| formula | symmetry | case | functional | remark | result | measured |
|---|---|---|---|---|---|---|
| cristobalite-type BPO4 | I-4 | - | PBEsol | - | volume 10.6 Å³ per atom | volume = 10.38 Å³/atom (diffraction) |
| FePtNi6 | P4/mmm | +3% uniaxial strain along [110] | r2SCAN | - | theoretical band gap 0.00 eV | - |
| SnGeSiO6 | P2 | - | rigid-ion Morse (force field) | - | wavenumber of the lowest-lying optical phonon at the Brillouin zone centre (negative if imaginary) -38.60 cm⁻¹ | - |
| NaMgP | P6_3mc | - | PET-MAD-S 1.6 (machine-learned potential) | without LO-TO splitting | ω_max(Γ) 366 cm⁻¹ | - |
| Pb4Al2TaNbO12 | I4/mmm | on the lattice of Ba4Al2TaNbO12 | r2SCAN+rVV10 | - | bulk modulus K 156 GPa | - |
| ScGaO3 | R32 | - | PBEsol | - | crystal density 5.076 g/cm^3; average nearest-neighbour interatomic distance 1.992 Å; cell parameter a 5.147 Å; unit-cell parameter c 13.92 Å; average Sc-site bond length (6 nearest neighbors) 2.107 Å | - |
| PbZnS2 | R3m | - | HSE06@PBE | - | theoretical minimum direct band gap 2.335 eV | - |
| Ge7Si3 | R3m | -1.5% biaxial strain in the (0001) plane | Tersoff (force field) | - | volume 21.3 Å³ per atom | - |
| WO3 | Pbca | +2% uniaxial strain along [001] | PBE | - | volume 14.4 Å³ per atom | unstrained WO3 (P21/c): volume = 13.22 Å³/atom (diffraction) |
| HgGaSSe | P-6m2 | - | rVV10 | - | theoretical band gap 0.00 eV | - |
| ordered AlP0.25As0.75 | P3m1 | - | HSE06 | - | theoretical band gap 2.35 eV | - |
| BiSbS3 | R3m | - | LDA | without LO-TO splitting | ω_max(Γ) 275 cm⁻¹ | - |
| AgAlO2 | I4mm | at 8 GPa | HSE06 | - | theoretical band gap 0.00 eV | AgAlO2 (Pna21) at ambient pressure: band gap = 2.8 eV (powder) |
| antifluorite Rb2Te | Fm-3m | - | PBE | - | theoretical band gap 1.91 eV | Rb2Te (phase not stated): band gap = 3.3 eV |
| VTiSSe3 | P3m1 | - | LDA | - | net magnetization 0.15 μB/atom | - |
| InGaAl2S6 | R3 | - | PBE | - | CBM effective mass 0.13 m₀ | - |